DFT results

| Compound | Space group | System | Method | Remark | Result | experimental value |
|---|---|---|---|---|---|---|
| monoclinic Mo1 Se4 Te4 W3 | Cm, monoclinic | +2% uniaxial strain along [100], other dimensions held | r2SCAN+D3(BJ) | doubtful | electron effective mass 0.54 m0 | - |
| orthorhombic carbon dioxide | Pbcn, orthorhombic | at 4.5 GPa | PET-MAD-S 1.6+D3(BJ) (machine-learned potential) | - | cell volume per atom 11.3 Å³/atom | CO2 (Pa-3) at ambient pressure: volume = 14.82 Å³/atom (150 K, diffraction) |
| orthorhombic intermetallic Mn5Fe3 | Cmmm, orthorhombic | - | PBEsol+SOC | - | net spin moment 0.00 μB/atom | - |
| rhombohedral H1 Hf1 I1 Te1 | R3m, rhombohedral | +6.75% shear strain between [1-100] and [0001] | HSE06+D3 | - | computed band gap 2.01 eV | - |
| MgPb4SSe4 | I4/m | +0.5% biaxial strain in the (001) plane | PET-OMAD-S (machine-learned potential) | - | cell volume per atom 26.6 Å³/atom | - |
| monoclinic C2 F2 O4 Xe1 | C2/m, monoclinic | - | HSE06+D3(BJ) | without LO-TO splitting | top zone-centre optical mode 2417 cm-1 | - |
| tetragonal intermetallic FePt2Ni | P4/mmm, tetragonal | +1.5% biaxial strain in the (001) plane | DFT (PBEsol) | - | DOS near E_F (about ±0.2 eV) 0.876 states/eV per atom; mean Fermi speed 3.251 10⁵ m/s; spin polarization ratio near the Fermi energy -56.33 %; maximum atom-resolved spin moment 3.187 Bohr magnetons; energy difference ΔE with respect to the unstrained lattice 5.728 meV per atom; avg. in-plane stress (+ = tension) 4.411 GPa | - |
| tetragonal intermetallic Mg4RuZn3 | P4/mmm, tetragonal | - | PET-OMat-S (machine-learned potential) | - | shear modulus (VRH average) 29.90 GPa; Young's modulus E in the Hill approximation 76.62 GPa; elastic stiffness constant C11 78.68 GPa; elastic stiffness constant C12 57.43 GPa; elastic stiffness constant C13 41.65 GPa; elastic stiffness constant C33 87.28 GPa | - |
| rhombohedral intermetallic Sc4PtNi2Al | R-3m, rhombohedral | - | PBEsol+DMFT | - | largest screened d-shell local moment in the paramagnetic phase 0.110 Bohr magnetons; largest instantaneous d-shell magnetic moment 1.021 Bohr magnetons; quasiparticle mass renormalisation 1.153 | - |
| rhombohedral platinum telluride (Pt3Te2) | R32, rhombohedral | -1.5% biaxial strain in the (11-20) plane | mBEEF | - | DOS near E_F (about ±0.2 eV) 0.309 states/eV per atom | - |
| rhombohedral O6 Pb3 Se1 | R-3, rhombohedral | - | hybrid DFT (HSE06) | - | formation energy per atom -0.86 eV atom⁻¹ | - |
| trigonal barium lead telluride (BaPb2Te3) | P-3m1, trigonal | +0.5% biaxial strain in the (0001) plane | DFT (r2SCAN) | - | computed band gap 1.59 eV | - |
| 1T-niobium(IV) sulfide | P-3m1, trigonal | at 2 GPa | DFT (LDA) | - | DOS near E_F (about ±0.2 eV) 0.498 states/eV per atom; mean Fermi speed 5.282 10⁵ m/s | - |
| Zr4NiPt3Ge4 | Pm | - | AM05 | doubtful: the average over energy may be far from the value at the Fermi level itself, and can even change the other way | DOS near E_F (about ±0.4 eV) 0.342 states/eV per atom | - |
| cubic lithium selenide (LiSe2) | Pa-3, cubic | - | PET-MAD-S 1.6 (machine-learned potential) | - | cell volume per atom 21.8 Å³/atom | - |
| trigonal S5 Sn3 Ta1 Te3 | P3m1, trigonal | - | SCAN+rVV10 | - | DOS near E_F (about ±0.4 eV) 0.536 states/eV per atom | - |
| FeB-type MnB | Pnma | +1.5% biaxial strain in the (010) plane | DFT (r2SCAN) | - | DOS near E_F (about ±0.2 eV) 0.237 states/eV per atom; spin polarization ratio near the Fermi energy -25.82 %; maximum atom-resolved spin moment 2.333 Bohr magnetons; energy difference ΔE with respect to the unstrained lattice 5.732 meV per atom; avg. in-plane stress (+ = tension) 7.358 GPa | - |
| orthorhombic zirconium vanadium sulfide (ZrV2S) | Cmcm, orthorhombic | - | BEEF-vdW | - | DOS near E_F (about ±0.2 eV) 0.613 states/eV per atom | - |
| triclinic aluminum selenide (AlSe2) | P-1, triclinic | on the lattice of AlS2 | rev-vdW-DF2 | - | computed band gap 0.49 eV | - |
| orthorhombic Pb2 S1 Se2 Zn1 | Cmc2_1, orthorhombic | - | evGW0@r2SCAN | - | computed band gap 1.67 eV | - |
| tetragonal intermetallic Sc3Ni2Hg | P4/mmm, tetragonal | - | hybrid DFT (HSE06) | - | DOS near E_F (about ±0.2 eV) 0.532 states/eV per atom | - |
| orthorhombic silver indium ditelluride | Pca2_1, orthorhombic | - | SevenNet-l3i5 (machine-learned potential) | - | cell volume per atom 35.1 Å³/atom | AgInTe2 (I-42d): volume = 33.02 Å³/atom (diffraction) |
| Sn2V2SSe7 | P3m1 | - | SOGGA | doubtful: it includes the strain energy of another functional's geometry | formation energy per atom -0.34 eV atom⁻¹ | - |
| tetragonal nickel palladium silicide (NiPd5Si3) | I-4m2, tetragonal | - | HISS | - | cell volume per atom 14.6 Å³/atom | - |